Computed values

According to PET-OMat-S (machine-learned potential), Hf2ZrGe2O10 (R3m) has a stiffness matrix element C44 of 178.7 GPa, a VRH Poisson's ratio of 0.360, a polycrystalline longitudinal sound velocity of 6.314 km s⁻¹, a transverse wave speed cT in a polycrystalline solid of 2.954 km s⁻¹ and a Debye temperature derived from elastic moduli of 453.8 K.
At the PET-OMat-S (machine-learned potential) level, CoMoSi₄ (R3̄m, #166) shows a stiffness matrix element C44 of 116.2 GPa.
In the lab, Au (Fm-3m) shows a C44 of 42 GPa (fcc), a Poisson's ratio of 0.42 (fcc, as drawn), a longitudinal speed of sound of 3.24 km/s (approximate), a transverse speed of sound of 1.19 km/s (polycrystal) and a Debye temperature of 165 K (compiled low-temperature limit). At the PBE level, Au (Fm3̄m, #225) shows a stiffness matrix element C44 of 30.55 GPa, a VRH Poisson's ratio of 0.432, a polycrystalline longitudinal sound velocity of 3.091 km s⁻¹, a transverse wave speed cT in a polycrystalline solid of 1.070 km s⁻¹ and a Debye temperature derived from elastic moduli of 138.6 K.
At the MEAM (force field) level, CuCo₅ (P6̄m2, #187) shows a stiffness matrix element C44 of 67.44 GPa, a VRH Poisson's ratio of 0.320, a polycrystalline longitudinal sound velocity of 5.834 km s⁻¹, a transverse wave speed cT in a polycrystalline solid of 3.005 km s⁻¹ and a Debye temperature derived from elastic moduli of 447.5 K.
At the GFN1-xTB (tight binding) level, SnGeSi6 (R3m) shows a stiffness matrix element C44 of 35.17 GPa, a VRH Poisson's ratio of 0.306, an empirically estimated Vickers hardness of 5.540 GPa, a polycrystalline longitudinal sound velocity of 6.388 km s⁻¹, a transverse wave speed cT in a polycrystalline solid of 3.377 km s⁻¹ and a Debye temperature derived from elastic moduli of 394.0 K.
According to SevenNet-0 (machine-learned potential), Cu₃Ir (R3̄m, #166) has a stiffness matrix element C44 of 30.57 GPa, a VRH Poisson's ratio of 0.380, a polycrystalline longitudinal sound velocity of 4.312 km s⁻¹, a transverse wave speed cT in a polycrystalline solid of 1.899 km s⁻¹ and a Debye temperature derived from elastic moduli of 271.8 K.
According to MACE-MPA-0 (machine-learned potential), ThNi2 (P6/mmm) has a stiffness matrix element C44 of 11.97 GPa, a VRH Poisson's ratio of 0.451, a polycrystalline longitudinal sound velocity of 3.422 km s⁻¹, a transverse wave speed cT in a polycrystalline solid of 1.021 km s⁻¹ and a Debye temperature derived from elastic moduli of 131.4 K.
According to SevenNet-l3i5 (machine-learned potential), VTi₃HfN₅ (R3m, #160) has a stiffness matrix element C44 of 133.6 GPa.
According to PET-MAD-S 1.6 (machine-learned potential), Ni₂NBr (P4̄m2, #115) (remark: doubtful: it relaxed to a cell whose proportions differ from the given one's by over 8%) has a stiffness matrix element C44 of 6.34 GPa.
At the r2SCAN level, BiNa₆As (P4/mmm, #123) (remark: doubtful: the result may have an error that comes from the set-up or the analysis) shows a stiffness matrix element C44 of 28.90 GPa, a VRH Poisson's ratio of 0.214, a polycrystalline longitudinal sound velocity of 3.690 km s⁻¹, a transverse wave speed cT in a polycrystalline solid of 2.227 km s⁻¹ and a Debye temperature derived from elastic moduli of 251.8 K.
At the PET-OMAD-S (machine-learned potential) level, Ru₂MoTi (P4/mmm, #123) shows a stiffness matrix element C44 of 116.9 GPa.
According to PET-OMat-S (machine-learned potential), LiBeP (P4/nmm) has a stiffness matrix element C44 of 42.62 GPa, a VRH Poisson's ratio of 0.192, a polycrystalline longitudinal sound velocity of 7.741 km s⁻¹, a transverse wave speed cT in a polycrystalline solid of 4.778 km s⁻¹ and a Debye temperature derived from elastic moduli of 667.4 K.
When unstrained VC (cubic, Fm-3m) is measured, the Poisson's ratio is 0.22. According to vdW-DF-cx, VC (Fm3̄m, #225) (on the lattice of TaC) has a stiffness matrix element C44 of 138.8 GPa, a largest single-site spin moment (m_max) of 0.000 Bohr magnetons, a VRH Poisson's ratio of 0.122, a polycrystalline longitudinal sound velocity of 7.235 km s⁻¹, a transverse wave speed cT in a polycrystalline solid of 4.746 km s⁻¹ and a Debye temperature derived from elastic moduli of 694.9 K.
Experimentally, Sn3N4 (γ, spinel, Fd-3m) has a Vickers hardness of 11 GPa. According to MACE-MPA-0 (machine-learned potential), beta-Sn₃N₄ (P6₃/m, #176) has a stiffness matrix element C44 of 27.90 GPa, a VRH Poisson's ratio of 0.370, an empirically estimated Vickers hardness of 5.525 GPa, a polycrystalline longitudinal sound velocity of 5.560 km s⁻¹, a transverse wave speed cT in a polycrystalline solid of 2.528 km s⁻¹ and a Debye temperature derived from elastic moduli of 329.5 K.
At the PBE level, GaCaLiAs₂ (P3m1, #156) (remark: doubtful) shows a stiffness matrix element C44 of 29.81 GPa, a VRH Poisson's ratio of 0.230, a polycrystalline longitudinal sound velocity of 4.515 km s⁻¹, a transverse wave speed cT in a polycrystalline solid of 2.674 km s⁻¹ and a Debye temperature derived from elastic moduli of 314.6 K.
According to r2SCAN+rVV10, CsCl-type RuHf has a stiffness matrix element C44 of 90.33 GPa, a VRH Poisson's ratio of 0.279, a polycrystalline longitudinal sound velocity of 5.124 km s⁻¹, a transverse wave speed cT in a polycrystalline solid of 2.836 km s⁻¹ and a Debye temperature derived from elastic moduli of 368.3 K.
According to PBE, wurtzite GaAs (P6₃mc, #186) has a stiffness matrix element C44 of 31.93 GPa.
As measured, SiC (P63mc) has a C44 of 169 GPa (hexagonal (4H, 6H), single crystal, one value given for both 4H and 6H). According to PET-MAD-S 1.6 (machine-learned potential), 4H-SiC (P6₃mc, #186) has a stiffness matrix element C44 of 147.7 GPa.
At the PET-OMat-S (machine-learned potential) level, NbTa₂P₃ (P6̄2c, #190) shows a stiffness matrix element C44 of 71.36 GPa.
At the MACE-MPA-0 (machine-learned potential) level, Cu₂AgNi (R3m, #160) shows a stiffness matrix element C44 of 38.31 GPa, a VRH Poisson's ratio of 0.340, a polycrystalline longitudinal sound velocity of 4.499 km s⁻¹, a transverse wave speed cT in a polycrystalline solid of 2.216 km s⁻¹ and a Debye temperature derived from elastic moduli of 312.1 K.
At the PBE level, L12 SnMg₃ shows a stiffness matrix element C44 of 21.49 GPa, a Drude plasma energy ħω_p averaged over directions of 7.079 eV, a directionally averaged resistivity–mean free path product of 10.90 10⁻¹⁶ Ω m², a VRH Poisson's ratio of 0.272, a polycrystalline longitudinal sound velocity of 4.579 km s⁻¹ and a transverse wave speed cT in a polycrystalline solid of 2.564 km s⁻¹.
Experiment gives InN (P63mc) a Vickers hardness of 11.2 GPa and a Debye temperature of 660 K (298 K). Experiment gives InN (P63mc) a C44 of 55 GPa (film, grazing-incidence inelastic x-ray scattering). At the PBE level, wurtzite InN (P63mc) shows a stiffness matrix element C44 of 47.15 GPa, a VRH Poisson's ratio of 0.309, an empirically estimated Vickers hardness of 8.044 GPa, a polycrystalline longitudinal sound velocity of 5.383 km s⁻¹, a transverse wave speed cT in a polycrystalline solid of 2.831 km s⁻¹ and a Debye temperature derived from elastic moduli of 373.3 K.
According to PET-MAD-S 1.6 (machine-learned potential), ordered InP₀.₅As₀.₅ (P4̄m2, #115) has a stiffness matrix element C44 of 36.94 GPa, a VRH Poisson's ratio of 0.305, an empirically estimated Vickers hardness of 4.061 GPa, a polycrystalline longitudinal sound velocity of 4.317 km s⁻¹, a transverse wave speed cT in a polycrystalline solid of 2.285 km s⁻¹ and a Debye temperature derived from elastic moduli of 253.3 K.
According to PET-OMat-S (machine-learned potential), ordered Hf₀.₅Zr₀.₅N (P4/mmm, #123) (on the lattice of HfTiN2) has a stiffness matrix element C44 of 105.9 GPa, a VRH Poisson's ratio of 0.310, a polycrystalline longitudinal sound velocity of 7.275 km s⁻¹, a transverse wave speed cT in a polycrystalline solid of 3.818 km s⁻¹ and a Debye temperature derived from elastic moduli of 575.5 K.